Computed values

formula & symmetry & case & method & remark & result & experiment \\
\hline
CdAl4As4Se & R3m & at 300 K & DFT-r2SCAN & - & lattice thermal conductivity (kL) 16 W/(m·K); kL (no isotope scattering) 16 W/(m·K); lattice thermal conductivity of a polycrystal with 100 nm grains 8.4 W/(m·K); lattice thermal diffusivity αL 10 mm²/s; CV per unit volume 1.56 MJ/(m³ K); heat-capacity-weighted anharmonic phonon linewidth as a percentage of frequency 0.63 & - \\
VSF3 & P21/c & at 300 K & r²SCAN+U & - & lattice thermal conductivity along the a axis within a single 100 nm grain 1.1 W/(m·K); lattice contribution to the thermal conductivity along b within one grain of size 100 nm 1.8 W/(m·K); κL along c in a single 100 nm grain 1.6 W/(m·K) & - \\
monoclinic strontium bismuth oxide (Sr4Bi2O) & #11 & - & HSE06 + spin-orbit coupling & - & intrinsic Seebeck coefficient along the least conductive principal axis at 300 K -190 uV/K; intrinsic Seebeck coefficient along the least conductive principal axis at 600 K -26 uV/K; intrinsic Seebeck coefficient along the least conductive principal axis at 900 K 43 uV/K & - \\
trigonal sodium technetium fluoride (Na2TcF6) & #164 & - & DFT-HSE06 & - & electronic contribution to the dielectric constant 2.18; index of refraction (n) 1.48; double refraction 0.016; electronic zero-frequency reflectivity R(0) 0.037; electronic contribution to the polarizability 7.75 Å³ per formula unit & - \\
(VO)2P2O7 & Pbcn & at 300 K & r²SCAN+U & - & lattice thermal conductivity along the a axis within a single 100 nm grain 4.8 W/(m·K); lattice contribution to the thermal conductivity along b within one grain of size 100 nm 4.5 W/(m·K); κL along c in a single 100 nm grain 3.8 W/(m·K) & - \\
AgAl5Se8 & P-42m & at 300 K & r²SCAN+rVV10 & - & lattice thermal conductivity along the a axis within a single 100 nm grain 2.6 W/(m·K); lattice contribution to the thermal conductivity along b within one grain of size 100 nm 2.6 W/(m·K); κL along c in a single 100 nm grain 0.41 W/(m·K) & - \\
tetragonal CuGa3P2Se2 & #115 & - & DFT-r2SCAN & - & largest longitudinal piezoelectric stress constant 0.08 C/m2; piezoelectric coefficient d33 maximized over crystal orientation 0.7 pC/N; maximum shear piezoelectric response d_shear 1.2 pC/N; hydrostatic d coefficient magnitude 0.0 pC/N; maximum longitudinal piezoelectric voltage coefficient g33* 6.8 mV m/N; largest electromechanical coupling k_t² 0.0 % & - \\
SrLaAgTe3 & Cmcm & - & r²SCAN and r²SCAN+rVV10 & - & electronic contribution to the dielectric constant 7.68; ionic contribution to the dielectric constant 7.93; index of refraction (n) 2.77; double refraction 0.092; electronic zero-frequency reflectivity R(0) 0.221; electronic contribution to the polarizability 32.3 Å³ per formula unit & - \\
delafossite AgInO2 & - & - & DFT-r2SCAN & without LO-TO splitting & highest optical phonon frequency at Γ 612 cm⁻¹ & highest zone-centre phonon 614 cm⁻¹ (3-layer polytype, powder, Raman) \\
cubic barium rhodium niobium oxide (Ba2RhNbO6) & #225 & - & DFT-r2SCAN & - & mean vibrational wavenumber of the Ba sublattice 115 cm⁻¹; mean vibrational wavenumber of the Rh sublattice 245 cm⁻¹; mean vibrational wavenumber of the Nb sublattice 257 cm⁻¹; mean vibrational wavenumber of the O sublattice 413 cm⁻¹ & - \\
HoBi2O4Cl & P4/mmm & - & DFT-r2SCAN & - & electronic contribution to the dielectric constant 5.07; ionic contribution to the dielectric constant 18.7; index of refraction (n) 2.25; double refraction 0.143; electronic zero-frequency reflectivity R(0) 0.148; electronic contribution to the polarizability 18.3 Å³ per formula unit & - \\
rhombohedral CdIn4Sb4Se & #160 & temperature: 600 K & r²SCAN+rVV10 & - & frequency below which phonons contribute 50% of κL 26 cm⁻¹; frequency below which phonons contribute 90% of κL 62 cm⁻¹ & - \\